Simulation summary

| Compound | Space group | Method | Remark | Result | experiment |
|---|---|---|---|---|---|
| LuSeCl | Pmmn | r2SCAN+D4 | - | ε(0) 10 | - |
| orthorhombic NaInTeSe | I2₁2₁2₁ | r2SCAN | - | ρ 4.22 g/cm³; formation energy ΔEcp relative to the most competing phases 6 meV atom⁻¹; cohesive energy (E_coh) 2.94 eV atom⁻¹ | - |
| orthorhombic Y₂CoTe₆ | Amm2 | r2SCAN+rVV10 | - | atomic volume 28 Å^3/atom | - |
| InCrBr3 | C2/c | r2SCAN+rVV10 | - | electron density-of-states effective mass 4.29 m_e; electron effective mass in the lightest direction 1.99 m_e; electron effective mass in the heaviest direction 11.47 m_e; splitting between the lowest and next conduction bands at the conduction band minimum 0.34 eV; valence-band DOS effective mass 7.58 m_e; lowest hole effective mass in any crystal direction 2.70 m_e | - |
| ZrRuSb | P63mc | r2SCAN | - | atomic volume 20 Å^3/atom | - |
| BaNbS3 | P63/mmc | r2SCAN | - | ρ 4.57 g/cm³; formation energy ΔEcp relative to the most competing phases 18 meV atom⁻¹; cohesive energy (E_coh) 5.21 eV atom⁻¹; electronic DOS g(EF) 0.27 per eV per atom | - |
| příbramite (CuSbSe2) | Pnma | r2SCAN+D4 | - | atomic volume 24 Å^3/atom | - |
| Cs2SiCl4 | Cm | r2SCAN | - | atomic volume 36 Å^3/atom | - |
| tetragonal CuTe | P4/nmm | r2SCAN+rVV10 | - | atomic volume 23 Å^3/atom | CuTe (Pmmn): volume = 21.37 Å³/atom (diffraction) |
| rhombohedral Bi₂SeS₂ | R-3m | r2SCAN | - | optical dielectric constant 12.61 | - |
| orthorhombic Ba₂PtAu | Amm2 | PBEsol with the coupling to phonons | - | electronic specific heat coefficient γ 6.76 mJ/(mol K²) | - |
| monoclinic ZrTaTe₆ | P2₁/m | r2SCAN+rVV10 | - | atomic volume 28 Å^3/atom | - |
| trigonal MgV₂CN₂ | P-3m1 | PBEsol | - | mean linear thermal expansion coefficient at 300 K (full QHA, PBEsol) 9.8 10⁻⁶/K; proportion of the expansion from γ > 0 modes offset by γ < 0 modes at 300 K in PBEsol 0.0 % | - |
| trigonal Li₇Zn₅Ge₃ | P3m1 | r2SCAN | - | integrated solar absorptance A_sol of an optically flat surface 44 %; plasmonic quality factor −ε1/ε2 at 633 nm 0.00; R at 633 nm 54 %; visible light transmission (VLT) at 10 nm film thickness 20 %; polarization contrast in reflectance at 633 nm 3 points; intermediate-to-maximum principal plasma frequency ratio 1 | - |
| tetragonal LaIr₂Si₂ | I4/mmm | phonons alone in PBEsol, at 300 K | - | electron mean free path λ (300 K) 9.0 nm | - |
| hexagonal Ba₃SnTa₂O₉ | P6₃/m | HSE06 | - | calculated Eg (direct) 3.28 eV | - |
| monoclinic HgCdPCl | C2/m | HSE06 | - | calculated Eg 1.2 eV | - |
| TcMnAs | P-62m | r2SCAN | - | root mean square Fermi velocity 2.17 10⁵ m/s; majority-spin plasma frequency squared minus minority-spin plasma frequency squared 0.5 eV² | - |
| Be5Al3B4 | I-42m | r2SCAN | - | logarithmically averaged phonon energy ħω_log 53.1 meV; λep⟨(ħω)²⟩ with the r²SCAN functional 938 meV² | - |
| monoclinic Li₂B₂Se₅ | C2/c | r2SCAN | - | proportion of κL due to wave-like phonon tunnelling at 300 K (Boltzmann equation, r2SCAN) 5 %; highest-to-lowest directional ratio of lattice thermal conductivity κl at 300 K obtained by solving the BTE with r2SCAN force constants 1.37; four-phonon (4ph) share of scattering among the phonons responsible for heat transport at 300 K from the Peierls–Boltzmann equation in r2SCAN 9 % | - |
| hexagonal YMgPd₂As₂ | P6₃/mmc | r2SCAN | - | magnetic moment 0.0 μB per atom | - |
| BaYb2SiO5 | I4/mcm | r2SCAN | - | magnetic moment 0.0 μB per atom | - |
| trigonal ThZnSbP | P3m1 | HSE06 | - | calculated Eg 1.2 eV | - |
| Zr2Ni2InSb | P-4m2 | r2SCAN+rVV10 | - | average electron effective mass 0.80 m_e | - |
| NaLi2PH2 | Pmc21 | r2SCAN | - | heat of formation -0.5 eV atom⁻¹ | - |
| cubic YAuPb | F-43m | r2SCAN with spin-orbit coupling | - | Fermi-surface-averaged spin splitting in r²SCAN 73 meV | - |
| trigonal Tl₂BaTe₂ | P-3m1 | r2SCAN | - | r2SCAN electronic dielectric constant 7.64 | - |
| Hf3Mo2ReGe3 | Amm2 | r2SCAN | the magnetic order is undecided | maximum local magnetic moment 0.19 μ_B; magnetisation μ0M 0.05 T; magnitude of the spin polarisation P at the Fermi energy 20 %; E(lowest non-FM order) − E(FM) 1 meV per magnetic atom | - |
| monoclinic NaPb₂SbTe₄ | C2/m | r2SCAN+rVV10 | - | heat of formation -0.5 eV atom⁻¹ | - |
| π-SmBO3 | C2/c | r2SCAN | - | atomic volume 12 Å^3/atom | SmBO3 (P1): volume = 11.80 Å³/atom (diffraction) |
| triclinic KMo₂S₄ | P-1 | r2SCAN | - | heat of formation -1.1 eV atom⁻¹ | - |
| ThPd4Ge12 | Im-3 | r2SCAN | - | ρ 7.93 g/cm³; formation energy ΔEcp relative to the most competing phases 102 meV atom⁻¹; cohesive energy (E_coh) 4.30 eV atom⁻¹; electronic DOS g(EF) 0.37 per eV per atom | - |